Calculated properties

Q: What does MS-PBEl give for the lanthanum palladium copper germanide La2PdCuGe2 in P-6m2?
A: The density of states N(E) averaged over approximately EF ± 0.2 eV is 0.531 states/eV per atom.

Q: What does LC-ωPBE give for SrMgSSe in R3m?
A: The theoretical Eg is 8.1 eV.

Task: estimate the PET-OMat-S (machine-learned potential) result for Ca3S2Te in P-3m1 (-1.5% biaxial strain in the (0001) plane).
Answer: strain-induced change in total energy 3.503 meV per atom and mean biaxial stress (tension positive) -1.461 GPa

Q: What does r²SCAN give for the ruthenium tungsten oxide RuWO4 in I4_1md?
A: The mass density is 8.844 g cm⁻³, the mean nearest-neighbour (NN) spacing is 1.927 Å, the unit-cell parameter a is 6.763 Å, the lattice parameter c is 5.730 Å, the avg. distance from Ru to its 6 NNs is 2.027 Å and the avg. distance from W to its 6 NNs is 1.970 Å.

Task: estimate the PBEsol result for monoclinic copper germanium sulphide (+1.5% biaxial strain in the (010) plane) (remark: doubtful: the gap is so narrow that the bands may be crossed or inverted).
Answer: theoretical lowest direct bandgap 0.167 eV
As measured, unstrained Cu2GeS3 (Cc) has a band gap of 1.65 eV (powder, 295 K, quantum-efficiency edge).

Q: What does PBEsol give for the indium gallium sulfide InGaS2 in Ima2?
A: The E_form is -0.5 eV per atom.

Q: What does MACE-MPA-0 (machine-learned potential) give for the zirconium titanium lead oxide ZrTiPbO2 in Cmcm?
A: The Hill-averaged shear modulus GH is 14.72 GPa, the modulus of elasticity (Hill average) is 41.83 GPa, the highest Gamma-point phonon wavenumber of the calculated cell is 480.5 cm-1, the mixing energy relative to Zr2PbO2 and Ti2PbO2 in the I4/mmm structure is 15.29 meV per atom, the ν (Hill average) is 0.421 and the polycrystalline longitudinal sound velocity is 3.639 km/s.

Q: What does HSE06 give for Ta4GeSn3 in Cm?
A: The min. optical phonon freq. at Γ (imag. as negative) is 55.96 cm-1.